At the r2SCAN+U level, Ca3Cu2O5 (Immm) shows a mean free path at which the normalized cumulative κ_ph reaches 0.5 at 300 K in r²SCAN+U BTE calculations of 10.8 nm and a Γ_4ph/Γ_total of heat-carrying phonons at 300 K (r2SCAN+U, BTE) of 11.4 %.
At the PBEsol, Reuss's bound at 300 K level, B20 CoSi shows a B_R (300 K, PBEsol) of 230.4 GPa. Experimentally, it has a bulk modulus of 207 GPa.
According to r2SCAN, from the optical spectrum, tetragonal Ta5Sb4 (I4/m) has a plasma frequency ω_p of the free electrons of 2.88 eV.
At the r2SCAN+U level, Sr2CaCu6(BO3)6 (C2) shows a bulk modulus B of 87 GPa.
At the r2SCAN level, tetragonal Zn3MnS4 (I-42m) shows a d_33,max of 2.0 pC/N, a maximum longitudinal piezoelectric constant e_33 of 0.16 C m⁻², a maximum effective transverse piezoelectric coefficient e31,f of 0.14 C m⁻², a piezoelectric d coefficient for hydrostatic loading of 0.0 pC/N and a highest piezoelectric charge constant in shear of 3.43 pC/N.
At the perturbation theory (r2SCAN) level, Nb2S9 (P-1) shows a high-frequency dielectric constant ε_∞ used in the AMSET calculation of 6.5.
At the r2SCAN level, the (133) surface of Y3Ge5 (Fdd2) shows a surface energy of 0.89 J/m2.
At the r2SCAN+U level, rhombohedral ZnMnF6 (R-3) (remark: without scattering by spins) shows a κ_L along a at 300 K (BTE, r2SCAN+U) of 4.77 W/mK, a lattice thermal conductivity along the b axis at 300 K (BTE, r2SCAN+U) of 4.77 W/mK, a κ_ph ∥ c (300 K, BTE, r2SCAN with Hubbard U) of 6.52 W/mK, a r2SCAN+U Boltzmann-transport lattice thermal conductivity κ_l along the highest-κ direction at 300 K of 6.52 W/mK and a κ_l,avg (300 K, isotopically pure, BTE, r²SCAN+U) of 5.37 W/mK.
At the r2SCAN level, epsilon-Ti2N (no spin) shows a V/N of 12.3 Å^3/atom. Measurements on Ti2N (P42/mnm) find a volume of 12.37 Å³/atom (diffraction).
According to r2SCAN, trigonal GeSb4S4 (P-3m1) (wavelength: 633, thickness: 10) has a 633 nm reflectivity of 55 %, a quasi-static Q_LSPR (−ε_1/ε_2) at 633 nm of 0.00, a lightness in CIE L*a*b* colour space of 79, an a* of 1, a CIE b* of -2 and a chroma √(a*² + b*²) of 2.
At the r2SCAN with independent particles and HSE06's gap, at 589 nm level, gamma-Si3N4 (Fd-3m) shows a birefringence at 589 nm (if below the direct band gap) of 0.000 and an index of refraction at λ = 589 nm (if hν is below the direct bandgap) of 2.18.
According to r2SCAN, the (100) surface of Cd2Sn2SbP3 (C2) has a surface energy of 0.58 J/m2.
At the PBE0 level, trigonal Sc2MoO6 (P321) shows a calculated VBM–CBM gap of 4.53 eV.
At the r2SCAN level, tetragonal LiPdH (P4/mmm) shows a formation enthalpy of -0.42 eV atom⁻¹.
According to PBEsol, Sc3Ru3BP2 (P-62m) has a square-wire resistivity ρ (w = 8 nm, T = 300 K) of 20.8 uOhm cm.
According to r2SCAN+rVV10, orthorhombic SrGa2Se2S2 (Cccm) has a magnetization M of 0.00 μB per atom.
According to r2SCAN+rVV10, ZrGeTe (P4/nmm) has a G of 42 GPa and a Young modulus of 99 GPa.
According to Ziman's formula (on r2SCAN's electron-phonon coupling, with PBEsol's spin-orbit correction), trigonal Mg7Tl2 (P-31m) has a (1/ρ)(dρ/dT) of the phonon-limited resistivity at 300 K in r2SCAN with any SOC correction of 0.352 % per K.
At the r2SCAN level, orthorhombic SrCuScSe3 (Cmcm) shows a V/N of 22.7 Å^3/atom.
At the r2SCAN level, the (11-24) surface plane of hexagonal MnCuGa (P63/mmc) shows an electron work function of 4.32 eV.
At the r2SCAN level, hexagonal Fe3Zn4 (P63/m) shows a V/N of 12.8 Å^3/atom.
At the r2SCAN+DMFT at 600 K with a fixed double counting, paramagnetic, with an assumed rate for phonons level, cubic Fe13Si3 (Pm-3m) shows a paramagnetic-state electrical resistivity at 600 K from dynamical mean-field theory of 152 uOhm cm and a S(600 K) from paramagnetic DMFT of -16 uV/K.
According to r2SCAN+U+rVV10, AlCrCl6 (C2) (remark: the magnetic order is undecided) has a maximum on-site magnetic moment of 2.73 μ_B, a saturation magnetization of 0.20 T and a magnetic energy difference ΔE = E_other − E_FM (lowest-energy other order) of 0.0 meV per magnetic atom.
At the r2SCAN+rVV10, for the best-conducting or the mean polarisation level, Bi-V shows an E_pl of the lowest plasmon mode (best-conducting or average polarization) of 15.49 eV.